Calculated properties

We ran PBEsol on tetragonal CuZnV₃ [I4mm] and found that its C33 is 238.0 GPa, its C44 is 50.95 GPa, its Drude plasma energy ħω_p averaged over directions is 3.639 eV, its free-carrier plasma energy in the ab plane is 3.645 eV, its ħω_p,c is 3.628 eV and its mean ρ0 × λ over crystal directions is 11.38 10⁻¹⁶ Ω m².
When monoclinic GaScN₂ [Cm] (+2% uniaxial strain along [010]) is calculated with TASK, the calculated Eg^dir is 2.885 eV.
When triclinic CuZn₂Au₆ [P1̄] is calculated with r2SCAN, the near-Fermi-level density of states (DOS, window half-width ≈ 0.4 eV) is 0.274 states/eV per atom and the frequency of the highest optical mode at Γ in the computed cell is 179.3 cm-1.
When RuCu2Al [Pmmm] is calculated with rev-vdW-DF2, the near-Fermi-level density of states (DOS, window half-width ≈ 0.2 eV) is 0.347 states/eV per atom and the mean Fermi velocity ⟨vF⟩ is 5.076 10⁵ m/s.
We ran PBEsol on delafossite silver aluminum oxide [R3̄m] (+2.4% biaxial strain in the (10-10) plane, other dimensions held) and found that its ΔE vs. the undeformed cell is 17.15 meV per atom and its mean in-plane stress (negative in compression) is 9.783 GPa.
When hcp iridium (+1.2% biaxial strain in the (11-20) plane) is calculated with optB88-vdW (remark: without LO-TO splitting), the highest phonon wavenumber at q = 0 (without LO–TO splitting) is 171 cm-1.
We ran HSE06 on La3CoSn [Pm-3m] (+1.6% biaxial strain in the (111) plane) and found that its cell volume per atom is 30.1 Å³ per atom.
We ran HSE06 on GaTa₂C MAX phase [P6₃/mmc] (-2.4% biaxial strain in the (0001) plane) and found that its cell volume per atom is 13.8 Å³ per atom.
We ran MACE-MPA-0 (machine-learned potential) on LuGa2AlO6 [R-3] and found that its lowest zone-center optical phonon frequency (negative if imaginary) is 92.43 cm-1.
When monoclinic Rb₃Cs₃Cl₂Br₄ [C2] is calculated with LDA, the electron effective mass m* is 0.38 mₑ.
When tetragonal AlMnSi [I4mm] is calculated with HSE06, the cell volume per atom is 11.7 Å³ per atom.
When orthorhombic Cd₄S₂SeTe [Amm2] is calculated with r2SCAN, the harmonic mean of the directional hole effective masses is 0.290 mₑ.
When rhombohedral GaGePb [R3̄m] is calculated with HSE06, the formation energy per atom is 0.23 eV/atom.
We ran optB88-vdW on rhombohedral AlAu₂Sr [R3̄m] and found that its near-Fermi-level density of states (DOS, window half-width ≈ 0.2 eV) is 0.488 states/eV per atom and its mean Fermi velocity ⟨vF⟩ is 7.342 10⁵ m/s.
We ran vdW-DF on TiIn4N5 [I-4m2] and found that its near-Fermi-level density of states (DOS, window half-width ≈ 0.2 eV) is 0.349 states/eV per atom.
When cubic magnesium fluorotitanate [Fm3̄m] is calculated with mBEEF (remark: doubtful), the harmonic mean of the directional hole effective masses is 3.236 mₑ.
We ran r2SCAN on Cu3Ti-type SnCu₃ (+0.8% biaxial strain in the (001) plane) (remark: without LO-TO splitting) and found that its highest phonon wavenumber at q = 0 (without LO–TO splitting) is 213 cm-1.
We ran SG4 on La4SnSe3 [I4/mmm] (+1.6% uniaxial strain along [100]) and found that its near-Fermi-level density of states (DOS, window half-width ≈ 0.2 eV) is 0.444 states/eV per atom, its ΔE vs. the undeformed cell is 3.547 meV per atom and its uniaxial stress σ (positive in tension) is 2.422 GPa.
We ran LDA on tetragonal In₄AuPtSc₆ [I4/mmm] and found that its near-Fermi-level density of states (DOS, window half-width ≈ 0.4 eV) is 0.821 states/eV per atom.
We ran SevenNet-0 (machine-learned potential) on monoclinic TaLaCaSrO₆ [Cm] (remark: without LO-TO splitting) and found that its highest phonon wavenumber at q = 0 (without LO–TO splitting) is 736 cm-1.
We ran mTASK on Cd2V2O7 [C2/m] and found that its calculated band gap is 3.39 eV.
When rhombohedral nickel cyanamide [R3̄m] (-4.5% biaxial strain in the (0001) plane) is calculated with GAM, the calculated band gap is 0.36 eV.
We ran GW (G₀W₀@r2SCAN) on wurtzite magnesium selenide [P6₃mc] and found that its calculated Eg^dir is 4.488 eV. When MgSe (zincblende, F-43m) is measured, the band gap is 4.0 eV.
We ran v2-sregTM on monoclinic PbInI₂Br [Cm] and found that its calculated band gap is 1.75 eV.
We ran rVV10 on cinnabar (mercuric sulfide) (-0.8% biaxial strain in the (11-20) plane) and found that its ΔE vs. the undeformed cell is 0.530 meV per atom and its mean in-plane stress (negative in compression) is -0.427 GPa.
When hexagonal TiZr₂C [P6̄m2] is calculated with RPA@r2SCAN, the formation energy per atom is -0.45 eV/atom.
We ran r2SCAN+D3(BJ)-ATM on SiC [P3m1] (+3% biaxial strain in the (11-20) plane) and found that its cell volume per atom is 10.8 Å³ per atom. In the lab, unstrained SiC (R3m) shows a volume of 10.36 Å³/atom (diffraction).
We ran HSE06 on cubic In₃AlS₄ [Pm3̄m] and found that its cell volume per atom is 21.1 Å³ per atom.
We ran r2SCAN on trigonal GaIn₂As₂Sb [P3̄m1] and found that its cell volume per atom is 23.3 Å³ per atom.
We ran r2SCAN on cubic ZnMnIn₂F₆ [Fm3̄m] and found that its maximum atom-resolved spin moment is 4.430 Bohr magnetons.
We ran PBEsol on orthorhombic Bi₂CaBaO₄I₂ [Amm2] and found that its static εr is 15.5.
When tetragonal Rb₂SO₂F₄ [I4/mmm] is calculated with HSE06 (remark: without LO-TO splitting), the highest phonon wavenumber at q = 0 (without LO–TO splitting) is 1157 cm-1.